Calculated properties

LDA run on ZrRuSiN in R3m finished: volume = 13.7 Å³ per atom
PBEsol run on rhombohedral perovskite potassium niobate, (0001) in-plane biaxial strain of -1% (remark: doubtful: the result may have an error that comes from the set-up or the analysis) finished: hole mass (harmonic mean over directions) = 1.412 m_e
SevenNet-0 (machine-learned potential) run on Ag₂CuSn in P3m1, trigonal finished: bulk modulus = 81 GPa
r2SCAN run on tantalum carbide in P6₃/mmc, hexagonal, pressurized to 10 GPa finished: volume = 10.8 Å³ per atom [experimental value: TaC (Fm-3m) at ambient pressure: volume = 11.04 Å³/atom (diffraction)]
PET-OMat-S (machine-learned potential) run on NaSi₂ in P4₁32, cubic (remark: without LO-TO splitting) finished: top optical phonon = 436 cm⁻¹
LDA run on CuFe₃ in Cmmm, orthorhombic (remark: doubtful) finished: mean Fermi velocity = 2.635 10⁵ m/s
MACE-MPA-0 (machine-learned potential) run on Pt10AuAlP2 in Pmmm (remark: without LO-TO splitting) finished: top optical phonon = 341 cm⁻¹
GLLB-SC run on wurtzite aluminum phosphide finished: calculated smallest direct gap = 3.877 eV [experimental value: AlP (F-43m): smallest direct gap = 3.6 eV (298 K, at zone centre)]
r2SCAN run on cobalt triantimonide skutterudite, +1.5% uniaxial deformation along [111], cell otherwise fixed finished: energy relative to the unstrained cell = 2.642 meV/atom, uniaxial stress, positive in tension = 2.459 GPa
PBEsol run on 4H-silicon carbide in P6₃mc, hexagonal, (0001) in-plane biaxial strain of -0.5% finished: volume = 10.3 Å³ per atom [experimental value: unstrained SiC (24-layer polytype, R3m): volume = 10.37 Å³/atom (diffraction)]
PBEsol run on hcp copper, (11-20) in-plane biaxial strain of -1.2% finished: lowest optical phonon at the zone centre (negative if imaginary) = 112.8 cm⁻¹
PET-MAD-S 1.6 (machine-learned potential) run on purple plague (AuAl₂) in Fm-3m, cubic finished: volume = 18.3 Å³ per atom [experimental value: volume = 18.00 Å³/atom (diffraction)]
PBE+U run on Rb3MnNiO4 in Cmcm finished: net moment = 0.44 μB per atom
optB88-vdW run on tin selenide in Cmcm, orthorhombic, -1.5% [100] uniaxial strain finished: mean electron mass = 0.23 electron masses
PBEsol run on cubic silver tantalate, (001) in-plane biaxial strain of -3% finished: lowest optical phonon at the zone centre (negative if imaginary) = -199.2 cm⁻¹
PBEsol run on CaCo₂O₄ in Fd-3m, cubic finished: energy of formation = -1.65 eV per atom
PBE+D3 run on GaSeTeTl in P-6m2, hexagonal finished: energy of formation = -0.29 eV per atom
PBE run on NbO₈V₃ in Cmmm, orthorhombic finished: net moment = 0.33 μB per atom
PET-OMat-S (machine-learned potential) run on ordered Ga₀.₄Al₀.₆N in R3m, rhombohedral finished: energy of formation = -1.07 eV per atom
PBE run on CoNiGeSi in P21, -3% biaxial strain in the (010) plane finished: calculated band gap = 0.00 eV
PBEsol run on Co₄Pd in Immm, orthorhombic finished: density of states within about 0.2 eV of the Fermi level = 1.111 states/eV per atom, spin polarisation near the Fermi level = -73.09 %, largest spin moment on one atom = 1.823 μB
PBEsol run on ordered Sn₀.₂₅Si₀.₇₅ in R3m, rhombohedral finished: density = 3.613 g/cm³, mean distance to the nearest neighbour = 2.410 Å, lattice constant a = 4.033 Å, lattice constant c = 19.86 Å, mean distance from the Sn site to its 4 nearest neighbours = 2.543 Å
PET-MAD-S 1.6 (machine-learned potential) run on LaPd₃Se₄ in Pm-3n, cubic, (110) in-plane biaxial strain of +0.75% finished: volume = 22.1 Å³ per atom
SevenNet-0 (machine-learned potential) run on F₄LaLi in P-6m2, hexagonal finished: volume = 12.7 Å³ per atom